AM05 predicts that cubic SrSnO₃ ((111)-plane biaxial strain: +1.5%) has a mean atomic volume of 14 Å^3/atom. In experiments on unstrained SrSnO3 (Pnma), the volume is 13.13 Å³/atom (diffraction). r²SCAN gives Mn₇NiN₂ in P4/mmm (fixed Mn₇PdN₂ cell) (remark: doubtful: the run may have ended in a false, metastable or unconverged electronic or spin state) a net magnetic moment μ of 1.7 μ_B/atom. HSE06+BSE gives B1 MgTe (under uniaxial strain of +0.5% in the [001] direction) a median ħω of optical transitions of 4.262 eV. LDA predicts that Cs3SbBr6 in Fm-3m (remark: doubtful: it includes the strain energy of another functional's geometry) has an E_f of -1.5 eV atom⁻¹. HSE06 predicts that Y₃ScGeBiSe₂ in Pm (fixed Y₃ScGeBiTe₂ cell) has a theoretical band gap Eg of 0.0 eV. rVV10 gives C₅H₁₁NO₂ in P2₁/c (pressurized to 4 GPa) a theoretical Eg (direct) of 5.586 eV. PBEsol predicts that Ti4ReCo in Cmmm has a theoretical band gap Eg of 0.0 eV. GLLB-SC gives TlGaF₆ in R3̄ ((0001)-plane biaxial strain: -1.5%) an electron effective mass m* of 0.69 mₑ. PBEsol gives FePd in Pm3̄m (remark: not the ground state) a density of states N(E) averaged over approximately EF ± 0.2 eV of 1.436 states/eV per atom, a mean carrier speed at the Fermi energy of 2.734 10⁵ m/s, a spin polarization around the Fermi energy of -86.51 % and a largest atomic spin magnetic moment of 3.079 μB. Experiment gives FePd (P4/mmm) an ordered moment of 3.01 μB (powder, for Fe, neutron diffraction at room temperature). GFN1-xTB (tight binding) gives IrNi₂Si₄ in R3̄m (remark: without LO-TO splitting) a highest Γ-point phonon frequency of 339 cm⁻¹. SG4 predicts that Sr₂PtNi₃ in R3̄m has a density of states N(E) averaged over approximately EF ± 0.2 eV of 0.855 states/eV per atom. PBEsol gives beta-cristobalite SiO2 in I-42d a theoretical band gap Eg of 5.8 eV. Measurements on SiO2 (phase not stated) find a band gap of 9.0 eV (300 K). LDA predicts that AlB2-type PuB₂ (under uniaxial strain of +1% in the [0001] direction) (remark: not the ground state) has a theoretical band gap Eg of 0.0 eV. evGW0@r2SCAN predicts that CaAg₂SnS₄ in I4̄2m has a theoretical band gap Eg of 2.3 eV. MACE-MPA-0 (machine-learned potential) gives CsErTe₂ in R3̄m (remark: without LO-TO splitting) a highest Γ-point phonon frequency of 129 cm⁻¹. PBEsol predicts that TaNbInSi in P-3m1 has a mean atomic volume of 19 Å^3/atom. HSE06 gives YLuN₂ in P3̄m1 a mean atomic volume of 14 Å^3/atom. PBEsol gives HfZn₃AlGa₂ in C2/c an E_f of -0.2 eV atom⁻¹. PBEsol predicts that TaNb₂MoC₄ in Cm has a ΘD (elastic) of 693.6 K. PBEsol+DMFT gives VI₃ in C2/m a largest long-lived d-shell local moment in the paramagnetic state of 2.167 μB and an instantaneous d-shell moment (maximum over sites) of 2.444 μB. HSE06 predicts that Cu6Fe2SnS8 in P-4m2 (+3% biaxial strain in the (001) plane, other dimensions held) (remark: not the ground state) has a largest atomic spin magnetic moment of 3.606 μB. LDA predicts that NaLi₂IrH₆ in P3̄m1 has an E_f of -0.5 eV atom⁻¹. r2SCAN+D3(BJ) gives HfSnS₂Te₂ in P3̄m1 ((0001)-plane biaxial strain: -1%) (remark: doubtful) a strain energy of 2.139 meV/atom. PBEsol predicts that CaTi₂In₄ in I4/mmm has a bulk modulus B0 of 76 GPa. r2SCAN-L gives ScPd6Pb2 in P-62m an E_f of -0.4 eV atom⁻¹. PBEsol+DMFT gives Nb₂Co₄Al₃ in P3̄m1 a largest long-lived d-shell local moment in the paramagnetic state of 0.589 μB, an instantaneous d-shell moment (maximum over sites) of 1.720 μB and a quasiparticle mass enhancement of 1.784. PBEsol gives Au₂HgSiS₃Se in Cm an E_f of -0.2 eV atom⁻¹. PBEsol predicts that Mo in I4/mmm has a theoretical band gap Eg of 0.0 eV. In the lab, Mo (Im-3m) shows a band gap of 0 eV (a metal, no gap). MS-PBEl predicts that Nb2Co2SiGe in P-4m2 has an electron effective mass m* of 0.24 mₑ. PBEsol gives Ti₃Co₄Ag in R3̄m (fixed Ti₃Co₄Cu cell) an elastic tensor component C33 of 358.6 GPa, an elastic tensor component C44 of 49.48 GPa, a Voigt-Reuss-Hill Poisson ratio ν_VRH of 0.394, a vL (polycrystal) of 6.163 km/s, a vt (polycrystal) of 2.575 km/s and a ΘD (elastic) of 379.0 K. rVV10 predicts that C₆H₁₈N₈O₆S₂ in P1̄ ((001)-plane biaxial strain: -2.4%) has a strain energy of 1.287 meV/atom and a mean in-plane normal stress in the tension-positive convention of -0.986 GPa. r²SCAN predicts that Pt₂NiZn in Pmmm (ferromagnetic (100) planes stacked antiferromagnetically) has a ρ of 15.55 g/cm³ and a mean nearest-neighbour distance of 2.641 angstrom.